crystal  symmetry  system  lab value  method  V/N [Å^3/atom]
Sn2NiCo3  P-3, No. 147  -  -  r2SCAN meta-GGA  15
MoVS4F  P1, No. 1  -  -  r²SCAN+rVV10  18
PdHfGe  Pnma, No. 62  -  -  r2SCAN meta-GGA  17
Al2BaGe  P4mm, No. 99  -  -  r2SCAN meta-GGA  27
paramontroseite VO2  -  no spin  VO2 (Pnma): volume 11.21 Å³/atom (diffraction)  r²SCAN+U  10
CaSi2Sb  P-1, No. 2  -  -  r2SCAN meta-GGA  26
TiCr2GeC2  P63/mmc  -  -  r2SCAN meta-GGA  11
TiCF7  P1, No. 1  -  -  r²SCAN+U+rVV10  13
AuCa4Sb3  Cc, No. 9  -  -  r²SCAN+rVV10  29
La2Mo2Te5  P21/m  -  -  r²SCAN+rVV10  31
AlNiBeO4  P2_1/c, No. 14  -  -  HSE06 hybrid DFT  8
Ru2TiP3  C2/m, No. 12  -  -  r²SCAN+rVV10  15
TaAlSrBaO6  F-43m, No. 216  -  -  HSE06 hybrid DFT  12
CoYC  P4_2/mmc, No. 131  -  -  r2SCAN meta-GGA  15
Al6Be2O11  P-1, No. 2  -  -  r2SCAN meta-GGA  8
NbZrAg3S5  Pc, No. 7  -  -  r²SCAN+rVV10  20